- WMoSe4 [P-6m2], +2.25% biaxial strain in the (0001) plane, other dimensions held: B3PW91 computed band gap Eg 1.63 eV; vs observed: Mo0.5W0.5Se2 (monolayer, P63/mmc): optical gap = 1.57 eV (monolayer, 300 K, photoluminescence)
- Pt2SSe2Te [Pm], -3.6% biaxial strain in the (100) plane: PBE+D3(BJ) computed band gap Eg 0.00 eV
- monoclinic InGa2Al2Sb5 [Cm]: PET-MAD-S 1.6+D3(BJ) (machine-learned potential) bulk modulus K 50 GPa
- wurtzite CdO [P63mc], +3% biaxial strain in the (11-20) plane: DFT (PBE) minimum optical phonon frequency ω_min at the Γ point (imaginary modes negative) 57.30 cm^-1
- ilmenite CoTiO3: PBE+U mean atomic volume 10.6 A^3/atom; vs observed: volume = 10.27 Å³/atom (diffraction)
- trigonal FePt2Ni [P3m1]: DFT (PBEsol) magnetic moment 0.97 μ_B/atom
- trigonal CdZnSSe [P3m1]: r2SCAN meta-GGA mean atomic volume 23.9 A^3/atom
- orthorhombic PbCaTi2O6 [Pmm2]: DFT (PBE) computed lowest direct bandgap 2.626 eV
- hexagonal TaCrN2 [P-6]: SevenNet-0 (machine-learned potential) Voigt–Reuss–Hill shear modulus 42.40 GPa, isotropic Young's modulus in the Voigt–Reuss–Hill (VRH) scheme 117.3 GPa, C11 215.5 GPa, C12 183.5 GPa, C13 91.26 GPa, C33 353.0 GPa
- Pb2SnS4 [Ama2]: AM05 heat of formation -0.40 eV/atom
- LiAg2Sb [Fm-3m]: DFT (PBE) electronic density of states near the Fermi level (within about 0.2 eV) 0.118 states/eV per atom
- orthorhombic MgScGe2 [Amm2]: DFT (PBEsol) electronic density of states near the Fermi level (within about 0.2 eV) 0.453 states/eV per atom, ⟨vF⟩ 4.372 10⁵ m/s
- orthorhombic ZrSi2O6 [C222]: DFT-LDA mean atomic volume 16.7 A^3/atom
- Ni2RhAl3 [P4/mmm]: DFT (PBE) (remark: without LO-TO splitting) maximum zone-center phonon frequency (no LO-TO splitting) 361 cm^-1
- monoclinic ZnN2H4Se [P2_1]: DFT-LDA me* 0.46 m_0
- orthorhombic BiTaO4 [Cmmm]: HSE06@PBE computed band gap Eg 3.10 eV; vs observed: BiTaO4 (P-1): band gap = 3.06 eV (powder, UV-vis diffuse reflectance)
- monoclinic MgZn7O8 [Pm]: DFT (PBE) a 5.278 Å, length of lattice vector b 3.286 Å, lattice parameter c 11.36 Å, ρ 5.143 g cm⁻³, ⟨dNN⟩ 1.995 Å, conventional unit cell angle β 90.00 °
- HfO2 [P42/nmc], +2% biaxial strain in the (110) plane: r2SCAN meta-GGA (remark: without LO-TO splitting) maximum zone-center phonon frequency (no LO-TO splitting) 673 cm^-1; vs observed: unstrained HfO2 (monoclinic, P21/c): highest zone-centre phonon = 774 cm⁻¹ (highest Raman-active mode, Raman spectroscopy)
- hexagonal Mg5In [P-62m], +2.4% equibiaxial strain in (0001): PET-MAD-S 1.6 (machine-learned potential) E_strain 5.299 meV per atom, average in-plane stress (σxx + σyy)/2 (tensile > 0) 1.584 GPa
- monoclinic Ag3Cu5O4 [Cm], uniaxially strained by +1.6% along [001]: DFT (PBEsol) a 6.227 Å, length of lattice vector b 5.937 Å, lattice parameter c 9.318 Å, ρ 6.925 g cm⁻³, ⟨dNN⟩ 1.887 Å, shortest O–neighbor distance in the first coordination shell 1.801 Å
- cubic perovskite SrTiO3: GW (G0W0 from PBE) computed band gap Eg 3.40 eV; vs observed: band gap = 3.2 eV (bulk)
- 2H-SiGe, uniaxially strained by -1.5% along [11-20]: HSE06 hybrid DFT computed band gap Eg 0.87 eV; vs observed: Si0.5Ge0.5 (alloy, amorphous): optical gap = 1.45 eV (film, hydrogenated a-Si,Ge:H, about 50 at.% Ge, glow discharge, Tauc plot)
- chalcopyrite CdGeAs2, -0.75% equibiaxial strain in (001): SCAN mean atomic volume 25.0 A^3/atom
- monoclinic HfSnTe2Se2 [C2], uniaxially strained by -0.75% along [100]: HSE06 hybrid DFT computed lowest direct bandgap 1.032 eV
- tetragonal Ba2ZrTiO6 [P4/mmm], +1% equibiaxial strain in (100): DFT (PBEsol) (remark: doubtful) me* 0.67 m_0
- cubic Ti3Ag [Pm-3m]: r2SCAN meta-GGA D(EF) 2.126 states/eV per atom, ⟨vF⟩ 1.421 10⁵ m/s
- HgMnTe2 [Cm]: HSE06 hybrid DFT largest local magnetic moment (spin contribution) 4.415 μ_B
- orthorhombic SrNiOTe [Cmcm]: DFT (PBEsol) (remark: doubtful: the average over energy may be far from the value at the Fermi level itself, and can even change the other way) electronic density of states near the Fermi level (within about 0.2 eV) 0.375 states/eV per atom
- GaSc5N6 [P-6m2]: PET-MAD-S 1.6 (machine-learned potential) (remark: without LO-TO splitting) maximum zone-center phonon frequency (no LO-TO splitting) 685 cm^-1
- hexagonal Co5Pd2SiGe3 [P-6m2], P = 6 GPa: DFT (PBEsol) a 3.982 Å, lattice parameter c 10.02 Å, ρ 9.088 g cm⁻³, ⟨dNN⟩ 2.325 Å, Pd-site bond length averaged over the 11 nearest neighbours 2.537 Å
- rhombohedral ReLi2Cl6 [R-3]: rVV10 (remark: not the ground state) magnetic moment 0.33 μ_B/atom
- wurtzite LiCl, biaxially strained by -2.4% in the (0001) plane, cell otherwise fixed: HSE06@PBE computed lowest direct bandgap 7.541 eV; vs observed: unstrained LiCl (NaCl structure, Fm-3m): band gap = 9.4 eV